Simulation summary

Within TASK, RaSrBr4 [R-3m] (+1% (0001) biaxial strain) is found to have a computed direct gap Eg,dir of 7.023 eV.
AlAsSiSe [P3m1] (+2% uniaxial strain along [11-20]) was studied in HSE06+D3 (remark: without LO-TO splitting), where its maximum zone-center phonon frequency (no LO-TO splitting) equals 502 cm-1.
Within r2SCAN, Na3La2AcTe6 [C2/m] is found to have a computed band gap of 1.92 eV.
GaAl5P5As [Cm] (-1% biaxial strain in the (001) plane) was studied in PET-OMAD-S (machine-learned potential), where its volume equals 20.5 Å³ per atom.
Ti4PtCu [Cmmm] was studied in PBEsol (remark: doubtful: it relaxed to a cell whose proportions differ from the given one's by over 8%), where its DOS within ~0.4 eV of EF equals 0.838 states/eV per atom and its highest Γ-point phonon frequency of the simulation cell equals 322.8 cm-1.
Within r2SCAN, La2W4PbSiGe2C2 [I4mm] is found to have a DOS within ~0.4 eV of EF of 0.440 states/eV per atom, a highest Γ-point phonon frequency of the simulation cell of 697.8 cm-1 and a ΔH_mix relative to La2W4SiGe3C2 (I4mm) and La2W4Pb3SiC2 (I4mm) of -1.367 meV per atom.
Ga2AlAsSb2 [P3m1] was studied in PBEsol, where its bulk modulus K equals 56 GPa.
Within SCAN, manganese monoxide [P63mc] (remark: not the ground state) is found to have a DOS within ~0.2 eV of EF of 0.054 states/eV per atom, a spin polarization ratio near the Fermi energy of 100 % and a highest spin magnetic moment among all atomic sites of 4.505 μ_B. In the lab, MnO (Fm-3m) shows an ordered moment of 5 μB (for Mn, neutron diffraction).
cubic zirconium monocarbide (-1% axial strain in the [111] direction) was studied in rev-vdW-DF2 (remark: without LO-TO splitting), where its maximum zone-center phonon frequency (no LO-TO splitting) equals 435 cm-1. In experiments on unstrained ZrC (Fm-3m), the zone-centre TO phonon is 13 THz (zone-centre optical mode, TO and LO not distinguished).
Within PBEsol, SrLaAg2Ga2 [P-3m1] is found to have a softest optical mode frequency at q = 0 (negative if unstable) of 66.94 cm-1.
ilmenite-type magnesium metagermanate [R-3] (+3% (10-10) biaxial strain) was studied in PBEsol, where its computed direct gap Eg,dir equals 3.590 eV. Experimentally, unstrained MgGeO3 (Pbca) has an optical gap of 5.68 eV (polycrystal, 295 K, diffuse reflectance).
Mg3Sc3Cu2 [P-62m] was studied in HSE06, where its computed band gap equals 0.00 eV.
Sn3GeC2Pb2 [R3m] was studied in HSE06, where its DOS within ~0.4 eV of EF equals 0.290 states/eV per atom.
Within r2SCAN, MgAu2Al [Fm-3m] is found to have a room-temperature resistivity of 10.2 μΩ cm.
TiAgZn [P-6m2] (keeping the HfAgZn lattice) was studied in PBEsol (remark: without LO-TO splitting), where its maximum zone-center phonon frequency (no LO-TO splitting) equals 187 cm-1.
Sc2PdAu [P4/mmm] was studied in r²SCAN+rVV10, where its formation energy per atom equals -0.89 eV/atom.